DFT results

Formula	Symmetry	Method	Result	experimental value
Pb₃Sb₂Te₆	R3̄m	DFT-HSE06	computed band-gap energy 0.7 eV	-
thallous thiocyanate	Pbcm	DFT-r2SCAN	crystal density 5.02 g/cm3; signed distance to the hull of all other phases (positive above) 165 meV/atom; cohesion energy 4.37 eV/atom	density = 4.95 g/cm³
Pt₃SbTe₂	P3̄m1	r2SCAN+rVV10	ħω_p (largest principal component) 6.18 eV; plasma frequency averaged over directions in the layer plane 6.18 eV	-
indium thiobromide	R3m	optB86b-vdW	average volume per atom 26 Å^3/atom	-
TlPbSCl	Cmc21	DFT-r2SCAN	crystal density 6.83 g/cm3; signed distance to the hull of all other phases (positive above) 27 meV/atom; cohesion energy 3.18 eV/atom	-
caesium hexachloroplumbate(IV)	Fm3̄m	the Bethe-Salpeter equation (on r2SCAN's bands)	BSE binding energy of the lowest singlet exciton 0.999 eV; E(first bright exciton) − E(S1) 413 meV; total oscillator strength of the lowest bright exciton 0.63 per nm³; singlet–triplet energy gap ΔEST 202.4 meV	-
BiSbI₂	C2/m	DFT-HSE06	computed band-gap energy 1.2 eV	-
NiSi₃P₄	I4̄2m	DFT-r2SCAN	average volume per atom 17 Å^3/atom	volume = 17.22 Å³/atom (diffraction)
AsOBr	P2₁	r2SCAN+D4	computed band-gap energy 3.2 eV	-
Si2SBr2	Cmcm	r2SCAN+rVV10	average volume per atom 28 Å^3/atom	-
nordenskiöldine (CaSn(BO₃)₂)	-	r2SCAN+rVV10	crystal density 4.21 g/cm3; signed distance to the hull of all other phases (positive above) -15 meV/atom; cohesion energy 6.22 eV/atom	density = 4.2 g/cm³ (nordenskiöldine, dolomite type, natural mineral)
YInSb₂O₈	P2/c	a calculation of effective masses (r2SCAN on HSE06's structure, without spin-orbit coupling)	average hole effective mass 7.98 m0; electron density-of-states effective mass 0.32 m0; m*e along the lightest axis 0.31 m0; electron effective mass in the heaviest direction 0.37 m0; interband spacing to the next-higher band at the electron band edge 1.97 eV; m*_DOS,h 8.89 m0	-